Simulation summary

1. BeO (F-43m): PET-OMat-S (machine-learned potential) atomic volume 7.1 Å3/atom; vs measured: BeO (P63mc): volume 6.90 Å³/atom (diffraction)